How well do first-principles methods describe TlFeC3O4N (P213)?

### Volume
| source | value | notes |
|---|---|---|
| DFT (r2SCAN) | 17.36 Å³/atom | calculated |
| experiment | 17.35 Å³/atom | diffraction |